DFT results

[PBEsol] Fe9Co2Pt [P4/mmm]: magnetic moment = 2.26 μB/atom
[HSE06] NiAgIr6 [P4/mmm]: magnetic moment = 0.66 μB/atom
[r2SCAN] Ti2VTe4 [P-1], +1.6% biaxial strain in the (001) plane: magnetic moment = 0.29 μB/atom
[HSE06] MnIrP [P-62m]: magnetic moment = 1.42 μB/atom
[TM] MnCo2 [Fd-3m], on the lattice of TiCo2: magnetic moment = 2.32 μB/atom
[LDA] Mn2GeBr6 [P-31m], P-31m order with 33% unlike pairs: magnetic moment = 1.11 μB/atom
[PBEsol] CrNi3 [Pmmm]: magnetic moment = 0.06 μB/atom
[HSE06] MnFe2Al [F-43m] (remark: not the ground state): magnetic moment = 2.19 μB/atom; vs experiment: MnFe2Al (Fm-3m): saturation moment per atom 0.395 μB (magnetization)
[HSE06] Cr3Te2Se2 [C2/m], spins alternating (010) planes: magnetic moment = 0.00 μB/atom
[PBEsol] CoPt3 [C2/m], spins 90° spiral: magnetic moment = 0.00 μB/atom; vs experiment: Co0.25Pt0.75 (Pm-3m): saturation moment per atom 0.61 μB
[HSE06] Pd4Ni [I4/mmm]: magnetic moment = 0.49 μB/atom
[optB86b-vdW] Fe6CN2 [P-31m], at 15 GPa: magnetic moment = 0.80 μB/atom
[r2SCAN] Fe8Pt6CoPd [P-1], at 15 GPa: magnetic moment = 1.83 μB/atom
[HSE06] Fe5Co6Ga [Cmmm], +2.25% shear strain between [001] and [010]: magnetic moment = 2.08 μB/atom
[TPSS] Sc3CoCu2 [P4/mmm], on the lattice of Sc3CoAu2: magnetic moment = 0.00 μB/atom
[PBEsol+SOC] Zn4NiMnGa2 [P4/mmm] (remark: not the ground state): magnetic moment = 0.45 μB/atom
[LDA] MnPt4Cd3 [Pmmm]: magnetic moment = 0.57 μB/atom
[LDA] C14H14NiO16 [P-1]: magnetic moment = 0.04 μB/atom
[r2SCAN] ZrIrCo4 [F-43m]: magnetic moment = 1.20 μB/atom
[PBEsol] Ru5Rh3 [Im-3m]: magnetic moment = 0.28 μB/atom
[AM05] Ni2Cu3 [Immm], -1% biaxial strain in the (100) plane: magnetic moment = 0.02 μB/atom
[PBEsol] CoNi2Pd3 [R32]: magnetic moment = 0.73 μB/atom
[r2SCAN+D3(BJ)] NdHI2 [R3m], on the lattice of LaHI2: magnetic moment = 0.75 μB/atom
[LDA+SOC] full-Heusler MnFe2Si: magnetic moment = 0.75 μB/atom; vs experiment: saturation moment per atom 0.55 μB (polycrystal, 3 K, vibrating sample magnetometry)